First-principles data

* Hf₄ZrTi₃S₁₆ in P3̄m1: rev-vdW-DF2 (remark: doubtful: the gap is so narrow that the bands may be inverted) electron effective mass m* 0.62 m₀
* SnGeSi₄O₁₂ in C2: r²SCAN+D3(BJ)-ATM electron effective mass m* 0.75 m₀
* Li₄Cu₃AgS₄ in I4̄2m: PBEsol (remark: doubtful: the gap is so narrow that the bands may be inverted) electron effective mass m* 0.07 m₀
* Hf₂ZrTiS₈ in P2/m: PBE+D3(BJ) (remark: doubtful) electron effective mass m* 0.64 m₀
* ZnHfO₃ in R3c: PBE electron effective mass m* 0.39 m₀
* HfSSe in P3m1, freestanding sheet, 1L: r²SCAN electron effective mass m* 0.38 m₀
* Y2ScIn3Al2N8 in Pm: PBEsol (remark: doubtful) electron effective mass m* 0.26 m₀
* Zn6Te2SSe3 in C2: PBE+D3 electron effective mass m* 0.10 m₀
* Pb5S4Se in Immm: AM05 (remark: doubtful) electron effective mass m* 0.15 m₀
* ScInGa₂O₆ in R3: LDA electron effective mass m* 0.31 m₀
* Pb₃BaHF₇ in Amm2: PBE electron effective mass m* 0.93 m₀
* Sn₂SeS₃ in P3̄m1, freestanding sheet, 3L: LDA electron effective mass m* 0.36 m₀
* Sn₃Si₅ in Pm: PBE (remark: doubtful: the gap is so narrow that the bands may be inverted) electron effective mass m* 0.17 m₀
* Na₃CuO₂ in R3̄c: PBE+U electron effective mass m* 0.64 m₀
* CdGa₂S₄ in Ama2: PBEsol electron effective mass m* 0.21 m₀; vs observed: CdGa2S4 (I-4): electron mass = 0.21 m_e (single crystal, along c, 10 K, analysis of measured exciton spectra)
* Na3Y3Se2S4 in P-1: PBEsol (remark: doubtful) electron effective mass m* 0.51 m₀